Computed values

orthorhombic Cu2SnS3 (dicopper tin trisulfide) [Imm2, no. 44], (010) surface, thickness t = 11.4 Å
functional: hybrid DFT (HSE06)
calculated band gap: 0.8 eV

CeO2 (ceric oxide), (111)-oriented film, thickness ≈ 9 Å, Se substituted for the outermost O
functional: HISS
calculated band gap: 1.4 eV

LiScAuAl [F-43m]
functional: DFT (PBEsol)
calculated band gap: 0.4 eV

pyrochlore Lu2Zr2O7 [Fd-3m]
functional: hybrid DFT (HSE06)
calculated band gap: 3.9 eV

orthorhombic KLi2As(100) slab [Pmmn, no. 59], thickness t = 8.9 Å
functional: hybrid DFT (HSE06)
calculated band gap: 1.5 eV

In6Al3GaP10 [C2]
functional: hybrid DFT (HSE06)
calculated band gap: 2.1 eV

orthorhombic RuCo4Ni(110) slab [Amm2, no. 38], thickness t = 4.3 Å
functional: hybrid DFT (HSE06)
calculated band gap: 0.0 eV

KTlCdSnTe4 [I222], (010) surface, 12.6 Å film
functional: optB88-vdW
calculated band gap: 1.3 eV

trigonal CoPt2Ni3(10-10) slab [P-3m1, no. 164], thickness t = 6.8 Å
functional: HSE12s
calculated band gap: 0.0 eV

monoclinic Li3OsO4 [C2/m, no. 12]
functional: hybrid DFT (HSE06)
remark: not the ground state; doubtful
calculated band gap: 0.4 eV

orthorhombic CaMg2S3(010) slab [Immm, no. 71], thickness t = 13.5 Å
functional: HISS
calculated band gap: 4.7 eV

trigonal CoAg3Cu2(11-20) slab [P3m1, no. 156], thickness t = 8.2 Å
functional: hybrid DFT (HSE06)
calculated band gap: 0.0 eV

Ce2Ru2Al [Cmce]
functional: hybrid DFT (HSE06)
calculated band gap: 0.0 eV

monoclinic Pd5Au(010) slab [C2/m, no. 12], thickness t = 12.4 Å
functional: hybrid DFT (HSE06)
calculated band gap: 0.0 eV

Nb4VIr5 [P4/mmm], (110) surface, 6.0 Å film
functional: HSE12
calculated band gap: 0.0 eV

B20 manganese monogermanide
functional: DFT (PBEsol)
calculated band gap: 0.0 eV
expt.: band gap 0 eV (a metal, no gap)

rhombohedral Ba2CaBiO6(11-20) slab [R-3, no. 148], thickness t = 9.2 Å
functional: DFT (r2SCAN)
calculated band gap: 0.0 eV

Ta5W4Ru, (110) film, about 9 Å thick, with Co for the outermost Ru
functional: HSEsol
calculated band gap: 0.0 eV

tetragonal Mn2ZrGe2(100) slab [I4/mmm, no. 139], thickness t = 5.6 Å
functional: hybrid DFT (HSE06)
calculated band gap: 0.0 eV

tetragonal Nb2TiGe2 [P4/mbm, no. 127]
functional: PBEsol+DMFT
calculated band gap: 0.0 eV

monoclinic RuAsTe(001) slab [P21/c, no. 14], thickness t = 8.8 Å
functional: DFT (r2SCAN)
calculated band gap: 0.0 eV

tetragonal SrIrSi(100) slab [P4/nmm, no. 129], thickness t = 10.2 Å
functional: HSEsol
calculated band gap: 0.0 eV

cubic Fr3IrF6(110) slab [Fm-3m, no. 225], thickness t = 10.2 Å
functional: hybrid DFT (HSE06)
calculated band gap: 2.8 eV

FePt2, (10-10)-oriented film, thickness ≈ 13 Å, Mn substituted for the outermost Fe
functional: HISS
calculated band gap: 0.0 eV

Y8Ti, (100)-oriented film, approx. thickness: 10 Å, orientation: {110} (parent cubic basis)
functional: hybrid DFT (HSE06)
calculated band gap: 0.0 eV

monoclinic YP5 (yttrium pentaphosphide) [P21/m, no. 11]
functional: hybrid DFT (HSE06)
calculated band gap: 0.7 eV

cubic Cs2NpBr6(111) slab [Fm-3m, no. 225], thickness t = 6.3 Å
functional: hybrid DFT (HSE06)
calculated band gap: 3.3 eV

trigonal VHf2S6 [P-31m, no. 162]
functional: DFT (r2SCAN)
calculated band gap: 0.0 eV

SrMgAg2Zn2 [P-3m1]
functional: hybrid DFT (HSE06)
calculated band gap: 0.0 eV

rosiaite-type manganese(II) antimonate(11-20) slab, thickness t = 7.8 Å
functional: hybrid DFT (HSE06)
calculated band gap: 1.5 eV
expt.: MnSb2O6 (P321): band gap 1.78 eV (nanostructure, photoacoustic spectroscopy)

tetragonal Mn4NiPd5Cu2 [I4/mmm, no. 139]
functional: PBEsol+DMFT
calculated band gap: 0.0 eV

monoclinic ScSb5Se6Te3 [Cm, no. 8], 2D sheet, 1 monolayer
functional: HISS
calculated band gap: 1.4 eV